When SnO2 (P42/mnm) at ambient pressure is measured, the volume is 11.91 Å³/atom (diffraction). rutile SnO2 in P42/mnm (at 5 GPa) was studied in PET-OMat-S (machine-learned potential), where its V/N equals 12 Å3/atom.
MoSSe in P-6m2 was studied in PET-OMAD-S+D3(BJ) (machine-learned potential), where its V/N equals 17 Å3/atom.
Ni3Cu3Al2 in R-3m was studied in PET-OMat-S (machine-learned potential), where its V/N equals 12 Å3/atom.
Within WC, monoclinic ordered PtPdGe0.5Si1.5 in Pm is found to have a V/N of 15 Å3/atom.
rhombohedral SrGa2ZrO6 in R32 was studied in MACE-MPA-0 (machine-learned potential), where its V/N equals 11 Å3/atom.
Within SevenNet-0 (machine-learned potential), hexagonal Ni8In3Bi in P-6m2 is found to have a V/N of 14 Å3/atom.
Within PET-OMAD-S (machine-learned potential), rhombohedral Hf4C3N in R-3m is found to have a V/N of 12 Å3/atom.
As measured, AlSb (F-43m) has a volume of 28.86 Å³/atom (diffraction). Within DFT-PBE, wurtzite AlSb is found to have a V/N of 30 Å3/atom.
Within PET-MAD-S 1.6 (machine-learned potential), wurtzite SiGe in P63mc (started as wurtzite) is found to have a V/N of 21 Å3/atom.
Within DFT-PBEsol, cubic ordered GaSb0.75As0.25 in P-43m (uniaxial strain ε = +1% along [001]) is found to have a V/N of 27 Å3/atom.
Within DFT-PBE, InCu7O4 in C2/m is found to have a V/N of 15 Å3/atom.
Within PET-MAD-S 1.6 (machine-learned potential), Sn3C in P-3m1 is found to have a V/N of 24 Å3/atom.
orthorhombic ScSr2TaO6 in Pmm2 was studied in PET-OMat-S (machine-learned potential), where its V/N equals 14 Å3/atom.
Within DFT-PBE, tetragonal TiTaRu2 in P4/mmm is found to have a V/N of 15 Å3/atom.
Within rigid-ion Morse (force field), Ba2SrZr2SnO9 in P3m1 (-1% biaxial strain in the (0001) plane) is found to have a V/N of 14 Å3/atom.
tetragonal ordered Sc0.25Ga0.5Al0.25N in P-42m (at p = 8 GPa) was studied in SevenNet-0 (machine-learned potential), where its V/N equals 12 Å3/atom.
Within MACE-MPA-0 (machine-learned potential), tetragonal Ag2PbGeSe4 in I-4 is found to have a V/N of 30 Å3/atom.
When Sn (I41/amd) is measured, the volume is 27.06 Å³/atom (298 K, diffraction). cubic Sn in Pm-3m was studied in DFT-r2SCAN, where its V/N equals 29 Å3/atom.
Within rev-vdW-DF2, Al2NP in P-6m2 is found to have a V/N of 17 Å3/atom.
Within CHGNet 0.3.0+D3(BJ) (machine-learned potential), trigonal ordered GaSe0.5S0.5 in P-3m1 is found to have a V/N of 22 Å3/atom.
In the lab, unstrained ZnS (P63mc) shows a volume of 19.81 Å³/atom (diffraction). 2H-ZnS ((11-20) in-plane biaxial strain of -3.6%) was studied in DFT-PBE, where its V/N equals 19 Å3/atom.
monoclinic ordered In0.75Ga0.25P in Cm ((100) in-plane biaxial strain of -0.5%) was studied in DFT-PBE, where its V/N equals 25 Å3/atom.
orthorhombic HfGe3O8 in Immm was studied in MACE-MPA-0 (machine-learned potential), where its V/N equals 10 Å3/atom.
As measured, ThNi2 (P6/mmm) has a volume of 17.47 Å³/atom (diffraction). cubic ThNi2 in Fd-3m was studied in DFT (LDA), where its V/N equals 15 Å3/atom.